DFT results

## monoclinic In3GaSe3S in Cm, No. 8, under biaxial strain of +1% in the (100) plane
LDA results
calculated energy band gap: 0.3 eV

## triclinic MgGa2Se3Te in P1, No. 1, ordered P1 structure with 42% unlike-atom pairs
HSE06 results
calculated energy band gap: 2.2 eV

## monoclinic NaHSe in P21/m, No. 11, [001], [010] shear strain component = +0.75%
HSE06 results
calculated energy band gap: 3.5 eV

## trigonal Ir4NiCu in P3m1, No. 156, at the lattice parameters of Co4NiCu
PBEsol+DMFT results
calculated energy band gap: 0.0 eV

## tetragonal TiCo2Sn in P4/mmm, No. 123, under biaxial strain of +0.5% in the (001) plane
PBEsol+DMFT results
calculated energy band gap: 0.0 eV

## MgLi5 in P-62m
HSE06 results
calculated energy band gap: 0.0 eV

## Sn3O4 in P21/c, +3% biaxial strain in the (100) plane
HSEsol results
calculated energy band gap: 2.6 eV
experiment: Sn3O4 (P21/c): band gap = 2.61 eV (nanostructure, diffuse reflectance)

## tetragonal Nb2Co in I4/mcm, No. 140
PBEsol+DMFT results
calculated energy band gap: 0.0 eV

## tetragonal Co3Al2 in P4/mmm, No. 123
MGGAC results
calculated energy band gap: 0.0 eV

## trigonal ZrMo2SiC4 in P3m1, No. 156, under biaxial strain of +0.5% in the (11-20) plane
HSE06 results
calculated energy band gap: 0.0 eV

## tetragonal Ti5Nb4Al in P4/mmm, No. 123, at the lattice parameters of Ti5W4Al
LDA results
calculated energy band gap: 0.0 eV

## monoclinic SnNbSe4 in C2/m, No. 12
revTPSS results
calculated energy band gap: 0.0 eV

## calcite-type InBO3, +2% uniaxial strain parallel to [1-100]
HSE06@PBE results
calculated energy band gap: 4.5 eV
experiment: unstrained InBO3 (R-3c): band gap = 5.4 eV (powder)

## hexagonal NaScTe2 in P63/mmc, No. 194
RS-DDH results
calculated energy band gap: 1.2 eV
experiment: NaScTe2 (R-3m): band gap = 1.2 eV (powder, optical absorption)

## monoclinic Ru4Pt2NiAl7 in C2/m, No. 12
HISS results
calculated energy band gap: 0.0 eV

## LiO2Cl in Cmcm
HSE06+D3(BJ) results
calculated energy band gap: 4.7 eV